compound	symmetry	system	theory	remark	result	expt.
Cs5Te3	I4/m	-	HSE06	-	calculated lowest direct bandgap 1.28 eV	-
GeS2Sc3	Immm	-	r2SCAN+rVV10, for the best-conducting or the mean polarisation	above a zero of ε1 at 1.18 eV that is too damped to count	first plasmon energy E_p (best-conducting or mean polarisation) 18.49 eV	-
Hg4In3	P-1	(111) surface	r2SCAN	-	γ_surf 0.29 J m-2	-
Cu2GeHgS2Se2	C2	-	r2SCAN	-	r2SCAN electron-phonon coupling constant λ at a doping of 0.1 holes per atom 0.28; Allen–Dynes log-average phonon frequency (0.1 holes/atom, r2SCAN) 11.5 meV; superconducting critical temperature T_c at a hole doping of 0.1 per atom (anisotropic theory, r2SCAN) 0.0 K; r2SCAN T_c for p-type doping of 0.1 holes per atom 0.0 K	-
As3GeRh4	Pm	(011) surface	r2SCAN	-	γ_surf 1.05 J m-2	-
tetradymite (Bi2Te2S)	R-3m	temperature: 600, bands: hse06, doping: 19	Boltzmann transport with scattering in proportion to the density of states (r2SCAN's bands fitted to HSE06's, with spin-orbit coupling)	-	Seebeck coefficient α at 600 K for 10¹⁹ cm⁻³ electron doping with relaxation time τ ∝ 1/DOS -100 uV/K; Seebeck coefficient at 600 K and a hole concentration of 10¹⁹ cm⁻³ (scattering rate proportional to the DOS) -49 uV/K	-
ordered Mg0.2Zn0.8Se	P3m1	-	DD-r2SCANH with spin-orbit coupling	-	lowest direct band-to-band transition energy minus band gap in DD-r2SCANH 0.00 eV	-
Ba2LaCu3O7	Pmmm	-	r2SCAN	-	modulus of rigidity 62.1 GPa; elastic modulus 160 GPa	-
CuGaMn	P63/mmc	-	r2SCAN	-	modulus of rigidity 67 GPa; elastic modulus 169 GPa	-
As2Se2Te	C2/m	temperature: 600, bands: hse06, doping: 19	Boltzmann transport at a constant relaxation time (r2SCAN's bands fitted to HSE06's, with spin-orbit coupling)	-	CRTA Seebeck coefficient α at 600 K for 10¹⁹ cm⁻³ electron doping -288 uV/K; electron conductivity effective mass at 600 K and a carrier concentration of 10¹⁹ cm⁻³ 0.22 m₀; complexity factor at 600 K under 10¹⁹ cm⁻³ electron doping 3.0; peak thermoelectric power factor (PF) for electrons at 600 K with a constant relaxation time of 10 fs 15.5 μW/(cm K²); maximum n-type power factor along the best axis at 600 K (τ = 10 fs) 48.1 μW/(cm K²); n-type power factor anisotropy at 600 K (best-axis peak over worst-axis value at the same doping) 3.2	-
ordered CuGa0.5Al0.5S2	I-4	-	r2SCAN	-	cell volume per atom 18.5 Å³ per atom	-
FeS6Ta3	P6322	-	r2SCAN+rVV10	-	density 7.53 g/cm³; E_compound − E_competing phases -13 meV atom⁻¹; cohesive energy 6.02 eV per atom; density of states at the Fermi level 0.34 per eV per atom	-
GeMgNa2O4	Pc	-	TASK	-	calculated band gap 5.90 eV	-
β-AgGaO2	-	-	HSE06	-	calculated band gap 1.87 eV	band gap = 2.19 eV (powder)
rhombohedral BaO3Ti	R3m	-	HSE06, on the structure from r2SCAN, of the electrons alone, at long wavelengths	-	index of refraction calculated with HSE06 2.203; HSE06-calculated refractive-index anisotropy Δn 0.101	BaO3Ti (P4mm): size of the birefringence = 0.097 (single crystal, at 450 nm); BaO3Ti (phase not stated): refractive index = 2.4 (single crystal, at 589 nm, described as isotropic)
Pu2C3-type C3Th2	-	-	r2SCAN	-	bulk modulus B 151 GPa	-
Gd3SbO7	Cmcm	-	HSE06	-	calculated band gap 4.63 eV	-
ordered GaSe0.75S0.25	P63mc	-	G0W0 from r2SCAN, with spin-orbit coupling where it matters, averaged at 300 K, over all directions	-	G0W0 avg. electron mass m* 0.261 m₀	-
double perovskite Cl6Cs2NaTb	-	-	HSE06	4f levels left out	calculated band gap 6.55 eV	Cl6Cs2NaTb (Fm-3m): optical gap = 5.08 eV (nanostructure, UV-vis absorption)
monoclinic F6Na3Sc	-	-	HSE06 with independent particles, at long wavelengths	-	static-limit birefringence Δn(0) at the HSE06 independent-particle level 0.005; static refractive index (HSE06, independent-particle approximation) 1.39	refractive index = 1.368 (β, at 589 nm, in the basal plane)
Ga2Te3	Cc	temperature: 300	HSE06	-	κ_L,c (300 K, BTE, HSE06) 3.47 W/m·K	Ga2Te3 (F-43m): thermal conductivity = 0.5 W/(m K) (lowest value, nearly temperature independent)
CaP2Zn2	P-3m1	-	AMSET without the carriers' screening of phonons (r2SCAN's bands fitted to HSE06's, with spin-orbit coupling)	-	Fröhlich scattering fraction for electrons in the impurity-free crystal at 600 K 91 %; best-to-worst-axis S²σ ratio at 600 K from AMSET, at the electron concentration that maximizes the best-axis S²σ 8.4; AMSET-calculated best-axis power factor (PF) at 600 K, maximized over electron concentration 39.6 μW/(cm K²); electrical conductivity at an electron concentration of 10¹⁹ cm⁻³ and 600 K (AMSET) 66 S/cm; electron mobility at n = 10¹⁹ cm⁻³ and 600 K (AMSET) 41 cm²/(V s)	-
Cu5I6Li	C2	-	r2SCAN+rVV10	-	magnetic moment per atom 0.00 μ_B/atom	-
InRh3Sc2	P-3m1	(0001) surface	r2SCAN	-	γ_surf 1.94 J m-2	-